First-principles data

When half-Heusler titanium cobalt antimonide (space group F-43m) (-1% uniaxial strain along [110]) is calculated with rSCAN, the calculated band gap is 1.13 eV.

When orthorhombic copper germanate (-0.5% biaxial strain in the (001) plane) is calculated with r2SCAN+rVV10 (remark: not the ground state), the calculated band gap is 0.96 eV. Experimentally, unstrained CuGeO3 (Pmma) has an optical gap of 3.5 eV (roughly, at an unstated temperature, from the absorption edge).

We ran DFT-LDA on Tl2ZnGeS4 (space group I-42m) (on the lattice of Tl2CdGeS4) and found that its calculated band gap is 0.51 eV.

When Na3TeF (space group Pm-3m) (at 2 GPa) is calculated with QSGW, the calculated band gap is 5.19 eV.

We ran r2SCAN meta-GGA on CsCl-type CoSi (space group Pm-3m) (+6.75% shear strain between [001] and [110]) and found that its calculated band gap is 0.00 eV.

We ran r2SCAN meta-GGA on CuPtAl2 (space group Cmmm) and found that its calculated band gap is 0.00 eV.

When Li2Ga2Se3Te (space group C2) is calculated with SCAN0, the calculated band gap is 3.79 eV.

We ran DD-RSH-CAM on InGa2P2As (space group I-4m2) (at 1.5 GPa) and found that its calculated band gap is 1.65 eV.

When CsLiTe (space group P4/nmm) is calculated with LC-ωPBE, the calculated band gap is 7.55 eV.

We ran r2SCAN meta-GGA on ordered Sc0.5Al0.5N (space group P-4m2) (at 6 GPa) and found that its calculated band gap is 2.46 eV.

When Zr2AuGa (space group I4/mmm) is calculated with r2SCAN meta-GGA, the calculated band gap is 0.00 eV.

We ran rMS-RPBEl on ZrCu2Cd (space group Fm-3m) and found that its calculated band gap is 0.00 eV.

We ran DFT-LDA on GeTiO4 (space group Cc) (+1% biaxial strain in the (100) plane) and found that its calculated band gap is 4.15 eV.

When RbTaSI2Cl2 (space group C2) is calculated with rMGGAC, the calculated band gap is 2.12 eV.

We ran PBE0 on ordered Hf0.5Zr0.5O2 (space group P-4m2) (1 + 1 superlattice) and found that its calculated band gap is 6.71 eV.

When KGaSe2 (space group C2/c) is calculated with HSE06 hybrid DFT, the calculated band gap is 3.43 eV.

We ran HSE06 hybrid DFT on Sc2MoSi5 (space group I4mm) and found that its calculated band gap is 0.00 eV.

When H3SBr (space group R3m) (-1.5% uniaxial strain along [1-100]) is calculated with DD-r2SCANH, the calculated band gap is 6.81 eV.

When ZrTa2C (space group Cmmm) (+1% biaxial strain in the (001) plane) is calculated with HSE06 hybrid DFT, the calculated band gap is 0.00 eV.

When Sc3Sb2S (space group P-3m1) is calculated with HISS, the calculated band gap is 0.00 eV.

We ran HSE06 hybrid DFT on PdNi2Al (space group P4/mmm) (-1.5% uniaxial strain along [001], other dimensions held) and found that its calculated band gap is 0.00 eV.

When RbTcF6 (space group Fm-3m) (+2% biaxial strain in the (110) plane) is calculated with HSE06 hybrid DFT (remark: doubtful), the calculated band gap is 2.14 eV.

When PtAu2Cu (space group Cmmm) is calculated with HSE06 hybrid DFT, the calculated band gap is 0.00 eV.

When Sn2Pb3Si3 (space group Amm2) is calculated with HISS, the calculated band gap is 0.00 eV.

We ran HSE06 hybrid DFT on MoMnFeAl (space group P4mm) (+3.6% biaxial strain in the (100) plane, other dimensions held) and found that its calculated band gap is 0.00 eV.

We ran MS2 on ordered Mg0.4Zn0.6O (space group I-4m2) (-3% biaxial strain in the (001) plane) and found that its calculated band gap is 1.39 eV. Experiment gives Mg0.4Zn0.6O (alloy, wurtzite, P63mc) an optical gap of 4.35 eV (film, 298 K, approximate, excitonic absorption edge, barrier layers, optical transmittance).

We ran GAM on Ba3Sc2Cu2O5S2 (space group I4/mmm) (-0.75% uniaxial strain along [001]) and found that its calculated band gap is 2.16 eV. As measured, unstrained Ba3Sc2Cu2O5S2 (I4/mmm) has a band gap of 3.24 eV (powder, diffuse reflectance).

When magnesium metasilicate post-perovskite is calculated with LAK, the calculated band gap is 6.30 eV. In experiments on MgSiO3 (enstatite, Pbca), the band gap is 8.8 eV (300 K, normal-incidence specular reflectance).

When beta-silicon nitride is calculated with DD-r2SCANH, the calculated band gap is 6.97 eV. Experimentally, Si3N4 (amorphous) has a band gap of 5.0 eV (stoichiometric).

When Hg2Ga2Se3Te (space group R3m) is calculated with HSE06+D3(BJ), the calculated band gap is 0.43 eV.

We ran HSE06 hybrid DFT on Cd2Mg2SSe3 (space group Amm2) and found that its calculated band gap is 2.49 eV.

When In4Sb3N (space group P-43m) is calculated with HISS, the calculated band gap is 0.00 eV.